Calculated properties

1. rhombohedral NaHF2 in R-3m, #166: DFT (PBE) lattice constant a 3.535 Å, c lattice constant 13.87 Å, density ρ 2.058 g/cc, mean nearest-neighbor separation 1.448 Å; vs observed: a = 3.468, c = 13.76 Å (298 K, X-ray powder diffraction with a tungsten internal standard), density 2.14 g/cm³
2. rhombohedral TeSO6 in R-3, #148, at 3 GPa: GW (G0W0 from PBEsol) theoretical direct gap Eg,dir 3.023 eV
3. LaCoO2S in Pmm2: LDA+U average DOS within approximately ±0.2 eV of the Fermi level 0.269 states/eV per atom, spin polarization near the Fermi level 45.28 %, largest local spin magnetic moment μ_spin 1.945 μB
4. AgAlV3O8 in Cm: PBE+U atomic volume 11.0 Å³ per atom
5. hexagonal GaTi2P3 in P-6m2, #187: r2SCAN meta-GGA (remark: doubtful) average DOS within approximately ±0.2 eV of the Fermi level 0.405 states/eV per atom
6. orthorhombic AgNa4F3Br2 in Immm, #71, -1% uniaxial strain along [010]: DFT (PBEsol) theoretical direct gap Eg,dir 1.567 eV
7. Na2Mg2NiGa in Fmmm: DFT (PBE) largest local spin magnetic moment μ_spin 0.000 μB
8. rhombohedral CoRh in R-3m, #166: LDA (VWN) net magnetization 0.92 μ_B/atom
9. BaTaTe3 in P63/mmc: DFT (PBEsol) lattice constant a 7.652 Å, c lattice constant 6.084 Å, density ρ 7.546 g/cc, mean nearest-neighbor separation 2.975 Å, minimum first-shell distance around Ba 3.678 Å, distance from Ba to its farthest first-shell neighbor 3.829 Å
10. hexagonal GaAuSc in P6_3mc, #186, +1.6% biaxial strain in the (0001) plane, other dimensions held: DFT (PBE) mean nearest-neighbor separation 2.748 Å, minimum first-shell distance around Ga 2.625 Å, distance from Ga to its farthest first-shell neighbor 2.625 Å
11. tetragonal LiKTe in P4/nmm, #129, -1.5% biaxial strain in the (001) plane: DFT (PBEsol) lowest zone-centre optic mode frequency (negative when imaginary) 67.71 1/cm, average electronic part of the relative permittivity 4.617, n∞ (orientational average) 2.149, birefringence Δn (ne − no) -0.074
12. trigonal Y2O2Se in P-3m1, #164, -1% uniaxial strain along [0001]: DFT (PBE) theoretical direct gap Eg,dir 2.536 eV
13. orthorhombic Al2InYN4 in Pmm2, #25: revPBE theoretical direct gap Eg,dir 1.338 eV
14. InSe, atomically thin sheet: DFT (PBE) (remark: without LO-TO splitting) ω_max(Γ) 217 1/cm
15. trigonal Hg2STe in P3m1, #156, -2% biaxial strain in the (0001) plane: r2SCAN meta-GGA lattice constant a 4.340 Å, c lattice constant 14.73 Å, density ρ 7.753 g/cc, mean nearest-neighbor separation 2.650 Å, minimum first-shell distance around Te 2.784 Å, distance from Te to its farthest first-shell neighbor 2.829 Å
16. cubic SnCoAg2 in Fm-3m, #225: AM05 formation energy 0.33 eV per atom
17. rhombohedral Cu2PBr in R3m, #160: SevenNet-l3i5 (machine-learned potential) formation energy 0.02 eV per atom
18. tausonite (TiSrO3), +2% biaxial strain in the (111) plane, other dimensions held: GW (G0W0 from LDA) theoretical energy gap 3.06 eV; vs observed: unstrained TiSrO3 (perovskite, Pm-3m): band gap 3.25 eV (indirect)
19. tetragonal Zr2CaSrO6 in P4/mmm, #123: DFT (PBE) atomic volume 14.4 Å³ per atom
20. rhombohedral Ga3In2Sb5 in R3m, #160, +1% biaxial strain in the (0001) plane: DFT (PBE) strain perpendicular to the (0001) plane -0.554 %
21. orthorhombic Cu3AgCo in Imm2, #44, -1.5% uniaxial strain along [010], other dimensions held: DFT (PBE) mean nearest-neighbor separation 2.537 Å, minimum first-shell distance around Ag 2.643 Å, distance from Ag to its farthest first-shell neighbor 2.735 Å
22. WSi2C3 in Imm2: DFT (PBE) average DOS within approximately ±0.2 eV of the Fermi level 0.473 states/eV per atom
23. In3PAsSb in Imm2: r2SCAN meta-GGA isotropic shear modulus μ (Hill approximation) 27.16 GPa, Hill-averaged Young's modulus 69.75 GPa, ν_VRH 0.284, HV (empirical estimate) 4.101 GPa, longitudinal wave speed cL in a polycrystal 4.106 km s⁻¹, polycrystalline shear wave velocity 2.255 km s⁻¹
24. Sc2SSeTe, sheet: PBE+SOC conduction-band effective mass 0.85 m₀
25. periclase (MgO), at 3 GPa: rigid-ion Morse (force field) atomic volume 9.4 Å³ per atom; vs observed: MgO (Fm-3m) at ambient pressure: volume 9.35 Å³/atom (300 K, diffraction)
26. rhombohedral In2Co3Te2 in R-3m, #166, spins ferromagnetic: DFT (PBE) net magnetization 0.33 μ_B/atom
27. cubic Fe2CuSe4 in Fd-3m, #227: DFT-LDA average DOS within approximately ±0.4 eV of the Fermi level 0.922 states/eV per atom, spin polarization near the Fermi level -35.08 %, largest local spin magnetic moment μ_spin 0.505 μB
28. rhombohedral ZrHfAl4C5 in R3m, #160, -2% biaxial strain in the (0001) plane: SevenNet-l3i5 (machine-learned potential) E_strained − E_unstrained 13.18 meV/atom, average of the two in-plane principal stresses (tension taken as positive) -8.999 GPa
29. Hf2TiCN2 in Imm2: DFT (PBE) atomic volume 11.3 Å³ per atom
30. rhombohedral Sb, at 4.5 GPa: PBE+D3(BJ) Fermi-surface average of vF 6.961 10⁵ m/s
31. rhombohedral Sb2Se3: PBEsol+D3(BJ) atomic volume 24.7 Å³ per atom; vs observed: Sb2Se3 (Pnma): volume 27.09 Å³/atom (diffraction)
32. RuNiAl2 in Fm-3m: DFT (PBE) lattice constant a 5.898 Å, density ρ 6.921 g/cc, mean nearest-neighbor separation 2.554 Å